Computed values

Within vdW-DF3-opt2, TaNbO2I6 (Cm) (remark: doubtful) is found to have a hole effective mass (harmonic mean over directions) of 0.857 m₀.

Zn4SnGeO8 (C2/m, no. 12) was studied in N12, where its energy relative to the composition-weighted average of Zn2GeO4 and Zn2SnO4 in their Imma forms equals -1.612 meV atom⁻¹.

NbAs (P4/nmm) was studied in HISS, where its D(E) averaged from about 0.2 eV below to about 0.2 eV above EF equals 0.327 states/eV per atom and its Fermi velocity averaged over the Fermi surface equals 4.519 10⁵ m/s.

When unstrained GaN (wurtzite, P63mc) is measured, the band gap is 3.4 eV (optical). wurtzite GaN (+4.5% [11-20]/[1-100] shear strain) was studied in HISS, where its calculated Eg (direct) equals 3.906 eV.

Within LDA, TiV4W (F-43m) (+2% biaxial strain in the (001) plane) is found to have a calculated bandgap of 0.00 eV.

ZrHfGe2Sb2 (P4mm, no. 99) was studied in optB86b-vdW, where its D(E) averaged from about 0.2 eV below to about 0.2 eV above EF equals 0.351 states/eV per atom.

Within PET-OMat-S (machine-learned potential), GeVAsO6 (P312, no. 149) (remark: without LO-TO splitting) is found to have a highest phonon wavenumber at q = 0 (without LO–TO splitting) of 726 cm-1.

VGaF6 (R-3, no. 148) was studied in SCAN+rVV10, where its magnetization M equals 0.25 μ_B/atom.

CaY2Al9 (R-3m, no. 166) was studied in PBEsol, where its elastic tensor component C33 equals 144.8 GPa, its elastic tensor component C44 equals 25.28 GPa, its ν_VRH equals 0.296, its aggregate compressional wave velocity VP equals 6.096 km s⁻¹, its transverse sound velocity vt of the polycrystalline aggregate equals 3.282 km s⁻¹ and its Debye temperature from elastic constants equals 405.0 K.

Within PBEsol, TiRu6P4 (P-6m2, no. 187) is found to have a bulk modulus of 272 GPa.

YSc3S8 (P1) was studied in r2SCAN, where its static k value equals 13.4.

Within r2SCAN, K2CaSn2S4 (C2/m, no. 12) is found to have an E_f of -1.27 eV per atom.

Within rVV10, K2YO6I (Fm-3m) (+3% biaxial strain in the (001) plane) (remark: without LO-TO splitting) is found to have a highest phonon wavenumber at q = 0 (without LO–TO splitting) of 711 cm-1.

tetragonal SrC2 (ε_biax = -1.2% in the (110) plane) was studied in HSE06, where its out-of-plane strain normal to (110) equals 0.463 %.

La2AlTe (Cmcm, no. 63) was studied in PBEsol, where its volume equals 31.0 Å3/atom.

Within r2SCAN, Mg2AlNbO6 (R3, no. 146) is found to have a lowest q = 0 optical phonon frequency ν_opt (minus sign if imaginary) of 216.4 cm-1, a one-third of the trace of the high-frequency dielectric tensor of 3.923, a zero-frequency electronic refractive index (directional average) of 1.981 and a double refraction (ne − no) of -0.012.

TiSiO4 (Cmmm, no. 65) was studied in rigid-ion Morse (force field), where its lowest q = 0 optical phonon frequency ν_opt (minus sign if imaginary) equals 39.65 cm-1.

Sr2ZrMnO6 (Fm-3m, no. 225) was studied in PET-OMat-S (machine-learned potential) (remark: not the ground state), where its lowest q = 0 optical phonon frequency ν_opt (minus sign if imaginary) equals -103.4 cm-1.

Within r2SCAN+D3(BJ), FeS (P4/nmm, no. 129) (uniaxial strain ∥ [100]: +2%) (remark: without LO-TO splitting) is found to have a highest phonon wavenumber at q = 0 (without LO–TO splitting) of 427 cm-1.

Cs2NaGaI4 (P2/m, no. 10) was studied in HSE06, where its volume equals 46.4 Å3/atom.

Experimentally, ScRbO2 (P63/mmc) has a volume of 14.63 Å³/atom (diffraction). Within MACE-MPA-0 (machine-learned potential), ScRbO2 (P6_3/mmc, no. 194) is found to have a volume of 16.9 Å3/atom.

Within HSE06, Ga3Al2P3As2 (Imm2, no. 44) (lattice parameters set to In3Al2P3As2 values) is found to have a calculated bandgap of 1.40 eV.

When unstrained Bi (R-3m) is measured, the smallest direct gap is 0.01 eV (semimetal, gap at L point, approximate). Within r2SCAN, alpha-Bi (uniaxial strain ∥ [1-100]: -1.5%) is found to have a calculated bandgap of 0.00 eV.

Within LDA, ScNiSn (F-43m) is found to have a bulk modulus of 115 GPa.

Within LDA, Ti2NiGa (P4/mmm) is found to have an E_f of -0.47 eV per atom.

NaAg2AlCl6 (R3) was studied in PBEsol, where its hole effective mass (harmonic mean over directions) equals 2.924 m₀, its Voigt–Reuss–Hill shear modulus equals 9.86 GPa, its polycrystalline Young's modulus (Hill) equals 27.00 GPa, its elastic tensor component C11 equals 55.74 GPa and its elastic tensor component C12 equals 35.07 GPa.

Y2ScInN4 (Cmmm) was studied in PBEsol, where its E_f equals -1.37 eV per atom.

Na2TeO4 (I4/mmm, no. 139) was studied in PBEsol0, where its calculated Eg (direct) equals 4.543 eV.

Within r2SCAN, LaHTe2 (P2_1/m, no. 11) is found to have a calculated Eg (direct) of 1.647 eV.

TiRu2RhAl2 (Cmmm, no. 65) was studied in r2SCAN, where its lowest q = 0 optical phonon frequency ν_opt (minus sign if imaginary) equals 136.1 cm-1.

Au5Al (P4/mmm, no. 123) was studied in LDA, where its D(E) averaged from about 0.2 eV below to about 0.2 eV above EF equals 0.270 states/eV per atom.

Within PET-OMat-S (machine-learned potential), Ba4PI2Br3 (Cm, no. 8) (remark: doubtful: the cell and its end members may not have kept one structure) is found to have an energy relative to the composition-weighted average of Ba4PI5 and Ba4PBr5 in their C2/m forms of 7.611 meV atom⁻¹.